First-principles data

Compound & Symmetry & System & Functional & Remark & Result & measured \\
\hline
GaCo$_{8}$ & No. 139 & neon interstitial & r2SCAN meta-GGA & with the framework broken & binding energy E$_{b}$ of one inserted Ne atom -7.45 eV & - \\
(110) In$_{2}$S$_{3}$ surface & No. 141 & - & r2SCAN meta-GGA & - & surface energy γ 0.38 J/m² & - \\
Zn$_{4}$MgS$_{5}$ & No. 82 & - & r2SCAN+rVV10 & no self-trapped carrier was found & self-trapping energy of the hole polaron 0.00 eV & - \\
GaCo$_{4}$Ge$_{3}$ & No. 146 & - & r2SCAN meta-GGA & - & v$_{F}$ (rms) 4.24 10⁵ m/s; ħω_p,a 2.68 eV; ω$_{p}$,b 2.68 eV; ħω_p,c 2.81 eV & - \\
KLiBi2S4 & R-3m & - & r2SCAN+rVV10 & - & ΔH$_{f}$ -0.90 eV atom⁻¹ & - \\
CuTaO3 & R-3c & neutral O vacancy & r2SCAN meta-GGA & - & vacancy-induced change in total magnetic moment 0.00 μB & - \\
Co$_{2}$Lu$_{2}$O$_{7}$ & No. 227 & - & r2SCAN meta-GGA & - & theoretical density 8.44 g/cm³; signed distance to the hull of all other phases (positive above) 13 meV atom⁻¹; E$_{coh}$ per atom 5.83 eV atom⁻¹ & - \\
Ga$_{7}$Cu$_{8}$SbO$_{16}$ & No. 1 & - & DD-r2SCANH with spin-orbit coupling & - & computed band gap 2.01 eV & - \\
Ni & Fm-3m & (111) surface & RPBE & - & *COOH adsorption energy ΔE from RPBE -0.49 eV; *HCOO adsorption energy ΔE from RPBE -0.86 eV; ΔE_COOH* − ΔE_HCOO* calculated with RPBE 0.367 eV & - \\
NiZnO$_{2}$ & No. 166 & temperature: 300 & r2SCAN+U & without scattering by spins & r2SCAN+U Boltzmann-transport lattice thermal conductivity κ$_{l}$ along the highest-κ direction at room temperature 12.15 W m⁻¹ K⁻¹; orientation-averaged κ$_{ph}$ at room temperature with all elements monoisotopic (Boltzmann transport, r2SCAN with a Hubbard U correction) 12.37 W m⁻¹ K⁻¹; κ$_{ph}$,a (300 K, r2SCAN+U BTE) 12.09 W m⁻¹ K⁻¹; lattice contribution to the thermal conductivity along b at room temperature (Peierls–Boltzmann equation, r2SCAN with a Hubbard U correction) 12.09 W m⁻¹ K⁻¹; κ$_{ph}$ ∥ c (300 K, BTE, r2SCAN with Hubbard U) 12.15 W m⁻¹ K⁻¹ & - \\
(100) TaCuNa$_{2}$Se$_{4}$ surface & No. 111 & - & r2SCAN meta-GGA & - & surface energy γ 0.20 J/m² & - \\
GaNb$_{3}$ & No. 86 & - & r2SCAN+rVV10 & - & bulk modulus B$_{0}$ 175 GPa & GaNb3 (Pm-3n): bulk modulus = 198 GPa (powder) \\
zircon-type VScO$_{4}$ & - & elements: metals & HSE06 hybrid DFT & - & formation energy of the most stable exchange antisite pair 5.42 eV & - \\
Fe$_{11}$Si$_{5}$ & No. 139 & - & r2SCAN meta-GGA & the magnetic order is undecided & maximum local magnetic moment 2.82 μB; μ_0M_s 1.09 T; absolute value of the spin polarization at E$_{F}$ 43 %; magnetic energy difference ΔE = E$_{other}$ − E$_{FM}$ (lowest-energy other order) 12 meV per magnetic atom & - \\
HgCu$_{2}$GeTe$_{2}$S$_{2}$ & No. 42 & - & HSE06 hybrid DFT & - & computed minimum direct energy gap 0.55 eV & - \\
cubic pyrochlore Sc$_{2}$Ge$_{2}$O$_{7}$ & - & - & HSE06 hybrid DFT & - & computed band gap 5.60 eV & - \\